[rev-vdW-DF2] MgCuSn2H6 (Amm2): atomic volume = 13.7 Å³/atom
[DFT-r2SCAN] MgHg2Te3 (I-4m2): atomic volume = 34.9 Å³/atom
[PET-OMat-S+D3(BJ) (machine-learned potential)] In3GaTeSe3 (P3m1), +2.4% biaxial strain in the (0001) plane: atomic volume = 30.3 Å³/atom
[PET-OMAD-S+D3(BJ) (machine-learned potential)] InGa3Te4 (P3m1): atomic volume = 29.0 Å³/atom
[DFT-PBEsol] CdZn2O3 (Cm): atomic volume = 13.2 Å³/atom
[optB86b-vdW] rutile HfO2 (P42/mnm): atomic volume = 12.5 Å³/atom [lab value: HfO2 (P21/c): volume 11.53 Å³/atom (diffraction)]
[r²SCAN+D3(BJ)] Be3La2P4 (P-6m2), -0.75% biaxial strain in the (0001) plane: atomic volume = 21.8 Å³/atom
[DFT-PBEsol] Sb2O5 (P2_1/c): atomic volume = 11.5 Å³/atom [lab value: Sb2O5 (C2/c): volume 11.37 Å³/atom (diffraction)]